* hexagonal ytterbium silver germanide (YbAgGe) (P-62m, no. 189): r2SCAN meta-GGA computed band-gap energy 0.00 eV; vs measured: band gap = 0 eV (ZrNiAl type, a metal, no gap)
* cubic BaSrMgIn intermetallic (F-43m, no. 216), (1 1 0) face, 11.7 Å thick layer: HSE06 hybrid DFT computed band-gap energy 0.00 eV
* tetragonal Ga<sub>5</sub>As<sub>3</sub>Sb<sub>2</sub>(1 0 0) surface (I-4m2, no. 119), 6.2 Å thick layer: MS-PBEl (remark: doubtful: the gap is so narrow that the bands may be crossed or inverted) computed band-gap energy 0.07 eV; vs measured: GaAs0.6Sb0.4 (alloy, F-43m): band gap = 0.95 eV (298 K, E0 transition; flash-evaporated films and bulk samples, optical measurement)
* In2GeS (I-42d), (110) surface, 4.2 Å film: HSE06 hybrid DFT computed band-gap energy 1.89 eV
* Al2PSb (R3m), (11-20) surface, 6.2 Å film: HSE06 hybrid DFT computed band-gap energy 0.63 eV
* Pd2Sn (P-62m), (10-10) surface, 6.4 Å film: HSE06 hybrid DFT computed band-gap energy 0.00 eV; vs measured: bulk Pd2Sn (C37, Pnma): band gap = 0 eV (a metal, no gap)
* tetragonal Ta<sub>5</sub>Rh<sub>4</sub>Pt intermetallic (P4/mmm, no. 123), (1 1 0) face, 6.0 Å thick layer: DFT-LDA computed band-gap energy 0.00 eV
* Ir3Cu2 (R-3m), (10-11) surface, 6.9 Å film: HSE06 hybrid DFT computed band-gap energy 0.00 eV
* rhombohedral vanadium molybdenum carbide (VMo<sub>2</sub>C<sub>2</sub>) (R-3m, no. 166), (11-20) face, 5.9 Å thick layer: HSE06 hybrid DFT computed band-gap energy 0.00 eV
* tetragonal Au<sub>2</sub>Al intermetallic (I4<sub>1</sub>/amd, no. 141), (0 0 1) face, 11.4 Å thick layer: r2SCAN meta-GGA computed band-gap energy 0.00 eV; vs measured: bulk Au2Al (phase not stated): band gap = 0 eV (metallic, no gap)
* rhombohedral La<sub>2</sub>PtPd intermetallic (R-3m, no. 166), (11-20) face, 6.3 Å thick layer: r2SCAN+SOC computed band-gap energy 0.00 eV
* rhombohedral barium rhodium antimonide (BaRh<sub>2</sub>Sb) (R-3m, no. 166), (10-10) face, 5.2 Å thick layer: HSE06 hybrid DFT computed band-gap energy 0.00 eV
* dolomite-type CaB<sub>2</sub>SnO<sub>6</sub>: GW (G₀W₀@r2SCAN) computed band-gap energy 6.73 eV
* zircon-type scandium vanadate(1 1 0) surface, 7.2 Å thick layer: r2SCAN+D3(BJ)-ATM computed band-gap energy 2.90 eV; vs measured: bulk ScVO4 (I41/amd): optical gap = 3.49 eV (77 K, lowest band of the luminescence excitation spectrum)
* monoclinic WMo<sub>4</sub>S<sub>5</sub>Se<sub>5</sub> (Cm, no. 8), isolated sheet, number of layers: 1: optB88-vdW computed band-gap energy 1.58 eV
* hexagonal barium platinum telluride (BaPtTe) (P6<sub>3</sub>/mmc, no. 194), (11-20) face, 4.6 Å thick layer: HSE06 hybrid DFT computed band-gap energy 0.67 eV
* monoclinic sodium lithium zinc oxide (NaLiZnO<sub>2</sub>) (C2/m, no. 12), (1 0 0) face, 10.5 Å thick layer: r2SCAN meta-GGA computed band-gap energy 2.32 eV
* orthorhombic RhAsS(0 1 0) surface (Pca2<sub>1</sub>, no. 29), 11.5 Å thick layer: HISS computed band-gap energy 1.08 eV; vs measured: bulk RhAsS (phase not stated): band gap = 1.2 eV
* cubic strontium zirconium oxide (Sr<sub>6</sub>ZrO<sub>8</sub>) (Fm-3m, no. 225): evGW0@PBEsol computed band-gap energy 5.61 eV
* cubic TiW<sub>3</sub> intermetallic (Fm-3m, no. 225), (1 1 0) face, 8.9 Å thick layer: HSE06 hybrid DFT computed band-gap energy 0.00 eV
* tetragonal manganese aluminum silicide (Mn<sub>2</sub>AlSi) (I4/mmm, no. 139), (1 0 0) face, 3.7 Å thick layer: r2SCAN+rVV10 computed band-gap energy 0.00 eV
* tetragonal BaAl<sub>2</sub>Sn<sub>2</sub> intermetallic (P4/nmm, no. 129), (1 0 0) face, 10.1 Å thick layer: r2SCAN meta-GGA computed band-gap energy 0.00 eV
* GeTe (P21): DFT-LDA computed band-gap energy 0.00 eV; vs measured: GeTe (amorphous): optical gap = 0.7 eV (298 K, Tauc extrapolation, optical absorption)
* Mg4PdAl (I422), (100) surface, 10.1 Å film: r2SCAN meta-GGA computed band-gap energy 0.00 eV